DFT results

With LDA, we obtain for the (100) surface of MgZnO2 in P-4m2 (8.1 Å film) a theoretical lowest direct bandgap of 1.887 eV. Experiment gives MgZnO2 (alloy, P63mc) a band gap of 4.5 eV (film).

With sX-LDA, we obtain for a thin (001)-oriented layer of TiSe2 (roughly 8 angstroms thick) a theoretical lowest direct bandgap of 0.210 eV.

With HISS, we obtain for the SnGe4SSe4(11-20) surface in R3m, #160 (3.9 Å thick) a theoretical lowest direct bandgap of 1.754 eV.

With HSE12, we obtain for the (010) surface of SrAuSbTe3 in P21/m (11.0 Å film) a theoretical lowest direct bandgap of 1.501 eV.